DFT results

tetragonal spinel lithium zinc niobate by r2SCAN+D3 -> ε∞ 4.23
CdCl2-type nickel chloride by PBEsol+U (remark: on the crystal relaxed again in that) -> ε∞ 3.41
tetragonal silver gallium sulfide, at the r2SCAN geometry by r2SCAN with independent particles and G0W0's gap -> ε∞ 5.81; vs experiment: electronic permittivity 5.7 (optical reflectivity)
B1 sodium fluoride, at the r2SCAN geometry by r2SCAN with independent particles and HSE06's gap -> ε∞ 1.76; vs experiment: electronic permittivity 1.75
sodium sulfate-V by HSEsol -> ε∞ 2.15
cubic SrTiO3 (Pm-3m) by r2SCAN+D3 -> ε∞ 5.62; vs experiment: electronic permittivity 6.2 (square of refractive index)
B2 cesium chloride by LDA -> ε∞ 3.16; vs experiment: electronic permittivity 2.6 (CsCl type, infrared reflectivity oscillator fit)
rhombohedral Bi2Te3 (R-3m) by PBE -> ε∞ 24.2; vs experiment: electronic permittivity 85 (in the basal plane)
Sr2CuO2Cl2 (I4/mmm), on the r2SCAN structure by r2SCAN with independent particles and r2SCAN's gap -> ε∞ 5.40; vs experiment: electronic permittivity 3.8 (quoted experimental value)
RbCoF3 (Pm-3m), on the r2SCAN+U structure by r2SCAN+U with independent particles and r2SCAN+U's gap -> ε∞ 2.48; vs experiment: electronic permittivity 2.18 (infrared reflectivity fit)
alpha-TeO2 (P41212) by RPBE -> ε∞ 4.85; vs experiment: electronic permittivity 5.38 (alpha, tetragonal paratellurite, single crystal, along c, 300 K, FT-IR reflectance)
montebrasite (LiAl(PO₄)(OH)) by r2SCAN -> ε∞ 2.63
AgI (F-43m) by revPBE -> ε∞ 4.78; vs experiment: electronic permittivity 4.9 (zincblende)
gadolinium cuprate (I4/mmm, No. 139), using r2SCAN+D4 cell and atomic positions by PBEsol+U (remark: on the structure from r²SCAN+D4) -> ε∞ 6.91; vs experiment: electronic permittivity 5.9 (single crystal, in the basal plane, 300 K, infrared reflectance)
F12 H24 N6 O12 S3 Sb4 (P3, No. 143) by HSE06 -> ε∞ 2.35
ceria (CeO₂), structure from r2SCAN with the rVV10 vdW correction by r2SCAN -> ε∞ 6.90; vs experiment: electronic permittivity 5.31 (fluorite)
Ca2 O7 Si2 Zn1 (P4̄2₁m, No. 113) by PBEsol -> ε∞ 3.10
Li₂SO₄·H₂O (P2₁, No. 4) by LDA -> ε∞ 2.37
alpha-chromia, geometry optimized at the r²SCAN+U level by r2SCAN+U with independent particles and r2SCAN+U's gap -> ε∞ 5.98; vs experiment: electronic permittivity 6.5 (from n squared)
eulytine (bismuth orthosilicate) by r2SCAN -> ε∞ 3.93
CdCl2-type cobalt chloride, using r2SCAN+D4 cell and atomic positions by HSE06 (remark: on the structure from r²SCAN+D4) -> ε∞ 3.39
bismuth telluroiodide (P3m1, No. 156) by PBEsol -> ε∞ 12.6; vs experiment: electronic permittivity 19 (in the basal plane)
zircon-type yttrium orthovanadate by revPBE+D3 -> ε∞ 4.22
wurtzite InN (P63mc), on the r2SCAN structure by HSE06 (remark: on the structure from r²SCAN) -> ε∞ 7.31; vs experiment: electronic permittivity 8.4 (wurtzite, 300 K)
euclase (BeAlSiO₄(OH)) by HSEsol -> ε∞ 2.72
rock-salt RbI (Fm-3m) by RPBE -> ε∞ 2.51; vs experiment: electronic permittivity 2.63 (NaCl structure, square of refractive index)
gamma-copper(I) iodide (F4̄3m, No. 216) by r2SCAN+rVV10 -> ε∞ 5.77; vs experiment: electronic permittivity 5.5 (zincblende)
perovskite potassium zinc fluoride (Pm3̄m, No. 221) by RPBE -> ε∞ 2.32; vs experiment: electronic permittivity 2.17 (single crystal, infrared reflectivity at room temperature)
BaEr2ZnO5 (Pnma) by r2SCAN -> ε∞ 4.18
diamond cubic silicon (Fd3̄m, No. 227) by HSE06+D3 -> ε∞ 11.1; vs experiment: electronic permittivity 11.7 (diamond, 300 K)
cubic BaZrO3 (Pm-3m) by HSE06+D3 -> ε∞ 4.26; vs experiment: electronic permittivity 4
spinel sodium tungstate by HSE06+D3 -> ε∞ 2.69